Simulation summary

According to optB88-vdW, Cs2AgAuBr3Cl3 (space group #42) has a volume of 30 A^3/atom.

According to PET-OMat-S+D3(BJ) (machine-learned potential), the thallium chloride TlCl3 (space group #12) has a volume of 28 A^3/atom.

According to DFT-PBEsol, the zirconium hafnium sulfide ZrHf2S (space group #63) has a volume of 18 A^3/atom.

At the PET-OMat-S (machine-learned potential) level, Mg2Pb3GeSn2Se8 (space group #12) shows a volume of 27 A^3/atom.

At the DFT-r2SCAN level, the iridium sulfide Ir2S3 (space group #60) shows a volume of 16 A^3/atom.

According to Hartree-Fock, the calcium magnesium vanadium oxide CaMgV4O10 (space group #38) has a volume of 14 A^3/atom.

At the DFT-HSE06 level, TaVSi2As2 (space group #99) shows a volume of 15 A^3/atom.

At the PET-OMat-S (machine-learned potential) level, Sr2La6LiMg3 intermetallic (space group #107) shows a volume of 36 A^3/atom.

According to PET-OMat-S (machine-learned potential), Ba12Sr10CaMg (space group C2/m) has a volume of 57 A^3/atom.

According to DFT (LDA), Pd3Pb (space group R-3m) has a volume of 16 A^3/atom. As measured, Pd3Pb (Pm-3m) has a volume of 16.16 Å³/atom (diffraction).

According to HSE06+D3, H3SeBr (space group R3m) has a volume of 17 A^3/atom.

At the rigid-ion Morse (force field) level, the barium zirconium oxide Ba2Zr3O8 (space group #12) shows a volume of 17 A^3/atom.

At the DFT-r2SCAN level, Ag2Cu2Pd intermetallic (space group #38) shows a volume of 15 A^3/atom.

At the DFT-r2SCAN level, BaGaAl intermetallic (space group #187) shows a volume of 30 A^3/atom.

According to HISS, the strontium lead telluride SrPb2Te3 (space group #12) has a volume of 36 A^3/atom.

At the optB88-vdW level, CaTlSCl (space group #160) shows a volume of 28 A^3/atom.

According to PET-OMat-S (machine-learned potential), the niobium vanadium tungsten oxide NbVW2O10 (space group #5) has a volume of 13 A^3/atom.

According to DFT-PBEsol, Ac2Cu2O2SeS (space group #74) has a volume of 18 A^3/atom.

At the DFT (LDA) level, B2 RhAl (space group Pm-3m) shows a volume of 13 A^3/atom.

According to DFT-PBEsol, ZrTi2MoGe8 (space group C222) has a volume of 16 A^3/atom.

At the DFT-PBEsol level, the barium indium oxide Ba2In2O5 (space group #12) shows a volume of 17 A^3/atom. Experiment gives Ba2In2O5 (Ima2) a volume of 16.97 Å³/atom (diffraction).

At the DFT-r2SCAN level, MnCo2Al3 intermetallic (space group #123) (remark: doubtful) shows a volume of 12 A^3/atom.

At the DFT-HSE06 level, the iridium magnesium cadmium silicide Ir4Mg2CdSi (space group #42) shows a volume of 14 A^3/atom.

According to DFT-r2SCAN, Ni10Au2InCo3 intermetallic (space group #47) has a volume of 12 A^3/atom.